| Formula | Space group | Case | Functional | Remark | Volume [Å³ per atom] | expt. |
|---|---|---|---|---|---|---|
| Ba6Se4S | C2/m | -2% biaxial strain in the (100) plane | GGA-PBEsol | - | 37 | - |
| Ti3InN | Pm-3m | +2.4% biaxial strain in the (111) plane | PET-OMat-S+D3(BJ) (machine-learned potential) | - | 15 | - |
| C56H62Sn2 | P-1 | - | rVV10 | - | 9 | - |
| Mg2GeSiO6 | Cc | -1.2% uniaxial strain along [001] | MACE-MPA-0 (machine-learned potential) | - | 11 | - |
| cuprous oxide (Cu2O) | Pn-3m | - | BEEF-vdW | - | 14 | volume 12.96 Å³/atom (diffraction) |
| MnCoCl3I | P1 | - | GGA-PBEsol | not the ground state | 30 | - |
| C7H7IN2O | P-1 | - | rVV10 | - | 11 | - |
| AuPd2Sn2 | Pmma | - | r2SCAN meta-GGA | - | 19 | - |
| Sr2PtCd | R3m | - | PET-MAD-S 1.6 (machine-learned potential) | - | 36 | - |
| Sc6UO12 | R-3 | - | r2SCAN meta-GGA | - | 12 | - |
| orthorhombic copper cadmium germanium sulfide | - | under biaxial strain of +0.5% in the (010) plane | r2SCAN meta-GGA | - | 20 | unstrained Cu2CdGeS4 (Pmn21): volume 19.85 Å³/atom (diffraction) |
| ScBiTe | P4/nmm | - | r2SCAN meta-GGA | - | 27 | - |
| UIr3B2 | P6/mmm | +1% strain applied along the [0001] axis | PET-OMat-S (machine-learned potential) | - | 14 | unstrained UIr3B2 (P6/mmm): volume 13.24 Å³/atom (diffraction) |
| Sc3In | Pm-3m | - | r2SCAN meta-GGA | - | 23 | Sc3In (P63/mmc): volume 23.13 Å³/atom (diffraction) |
| In2Ga5P6Sb | R3m | under biaxial strain of +2.25% in the (0001) plane | HSE06 hybrid DFT | - | 24 | - |
| In4GaP2As3 | Cm | - | PET-OMAD-S (machine-learned potential) | - | 26 | - |
| CsCl-type PdIn | - | - | PET-OMAD-S (machine-learned potential) | - | 17 | - |
| purple gold (AuAl2) | - | - | PET-OMAD-S (machine-learned potential) | - | 18 | volume 18.00 Å³/atom (diffraction) |
| Nb3MoAl2C2 | P3m1 | - | GGA-PBEsol | - | 14 | - |
| CsSn2Br5 | I4/mcm | +1.5% uniaxial strain along [110] | CHGNet 0.3.0 (machine-learned potential) | - | 39 | unstrained CsSn2Br5 (I4/mcm): volume 34.36 Å³/atom (diffraction) |
| Ir7Mn2 | P-31m | - | GGA-PBEsol | not the ground state | 13 | - |
| Ag2HgGeO4 | Fmm2 | - | MACE-MPA-0 (machine-learned potential) | - | 16 | - |
| TiNbGe2Si2 | C2 | -0.8% strain applied along the [010] axis | GGA-PBEsol | - | 15 | - |
| C12H12Br2Cl2AuN2 | P-1 | - | r²SCAN+D3(BJ) | - | 12 | - |
| strontium oxide (SrO) | Pm-3m | at p = 10 GPa | r2SCAN meta-GGA | - | 14 | SrO (Fm-3m) at ambient pressure: volume 17.19 Å³/atom (298 K, diffraction) |
| zinc oxide (ZnO) | P3m1 | - | BLYP | - | 13 | ZnO (P63mc): volume 11.90 Å³/atom (293 K, diffraction) |
| chalcopyrite ZnSnP2 | I-42d | - | GGA-PBEsol | - | 22 | - |
| IrAl2 | Fm-3m | +1% strain applied along the [111] axis | GGA-PBEsol | - | 17 | - |
| FeB-type MnB | Pnma | -0.75% uniaxial strain along [010] | GGA-PBEsol | - | 8 | unstrained MnB (Pnma): volume 8.59 Å³/atom (300 K, diffraction) |
| MgHg2Zn2Te5 | R3m | R3m chemical order, 21% hetero-pairs | r2SCAN meta-GGA | - | 32 | - |
| K2PbHfSe4 | P2/m | - | r2SCAN meta-GGA | - | 29 | - |
| Y2VNiO6 | R-3 | - | MACE-MPA-0 (machine-learned potential) | - | 12 | - |